Calculated properties

crystal, symmetry, functional, remark, result, expt.
w-boron nitride, -, r2SCAN+rVV10, -, volume per atom 5.9 Å³/atom, BN (F-43m): volume 5.91 Å³/atom (diffraction)
InGaAs (In content 62.5%)/InAlAs (In content 68.75%) interface on InP(001), -, HSE06 + SOC, -, electron barrier from In0.625Ga0.375As into In0.6875Al0.3125As 0.340 eV; hole barrier from In0.625Ga0.375As into In0.6875Al0.3125As 0.127 eV; calculated energy gap of In0.625Ga0.375As 0.536 eV; calculated energy gap of In0.6875Al0.3125As 1.00 eV, -
InGaAs (In content 87.5%)/AlAsSb (Sb content 68.75%) interface on GaSb(001), -, HSE06 + SOC, -, electron barrier from In0.875Ga0.125As into AlAs0.3125Sb0.6875 1.19 eV; hole barrier from In0.875Ga0.125As into AlAs0.3125Sb0.6875 -0.0453 eV; calculated energy gap of In0.875Ga0.125As 0.218 eV; calculated energy gap of AlAs0.3125Sb0.6875 1.37 eV, -
SrSnO3(010) (Pnma) grown on BaTiO3(100) (Amm2), -, r2SCAN+rVV10, -, work of separation per unit area 3.00 J/m²; shortest distance across the interface 1.93 Å; interface dipole potential step ΔV -2.66 eV, -
MoO2(100) (P4_2/mnm) grown on SiO2(10-10) (P3_221), -, r2SCAN+rVV10, -, shortest distance across the interface 1.65 Å, -
"NiTe2(0001) (P-3m1) grown on ZnS(110) (F-43m), coincidence cell 3", -, r2SCAN+rVV10, this method failed a lab check: work of separation, work of separation per unit area 0.259 J/m², -
TiN(110)/single-layer WSSe (Se side down), -, r2SCAN+rVV10 with HSE06 band edges, "this method failed a lab check: a barrier's change between two contacts, against spectra", n-type barrier height 0.483 eV; p-type barrier height 1.45 eV, -
BiOBr(001) (P4/nmm) grown on LaSF(001) (P4/nmm), -, r2SCAN+rVV10, -, work of separation per unit area 0.627 J/m²; shortest distance across the interface 3.17 Å; interface dipole potential step ΔV -0.148 eV, -
Fm-3m NaBr(100) on C2/c Li3TaO4(001), -, r2SCAN+rVV10 with HSE06 band edges, -, hole barrier from NaBr into Li3TaO4 0.983 eV; electron barrier from Li3TaO4 into NaBr 0.163 eV, -
R-3c Al2O3(0001) on R-3m RbHoSe2(10-14), -, r2SCAN+rVV10 with HSE06 band edges, 4f levels left out, hole barrier from Al2O3 into RbHoSe2 -2.47 eV; electron barrier from RbHoSe2 into Al2O3 3.17 eV, -
Sc2B2O, P6_3/mmc, r²SCAN, -, incompressibility 192 GPa, -
NaCuS, P63/mmc, r²SCAN, -, volume per atom 17.7 Å³/atom, -
"RbCl(100) (Fm-3m)/Si2CN4(100) (Aea2) heterostructure, coincidence cell 2", -, r2SCAN+rVV10 with HSE06 band edges, -, hole barrier from RbCl into Si2CN4 -1.13 eV; electron barrier from Si2CN4 into RbCl -0.611 eV, -
MgTe(10-10) (P6_3mc) contacted by Ti(10-10) (P6_3/mmc), -, r2SCAN+rVV10 with HSE06 band edges, this method failed a lab check: a barrier's change between two metals on one substrate, n-type barrier height 0.814 eV; p-type barrier height 2.30 eV, -
Ge/SiGe (Ge content 81.25%) interface on Si0.03Ge0.97(001), -, HSE06 + SOC, -, electron barrier from Ge into Si0.1875Ge0.8125 -0.00425 eV; hole barrier from Ge into Si0.1875Ge0.8125 0.129 eV; calculated energy gap of Ge 0.715 eV; calculated energy gap of Si0.1875Ge0.8125 0.839 eV, -
CuI(100) (F-43m)/CuBSe2(110) (I-42d) heterostructure, -, r2SCAN+rVV10 with HSE06 band edges, -, hole barrier from CuI into CuBSe2 0.736 eV; electron barrier from CuBSe2 into CuI 0.947 eV, -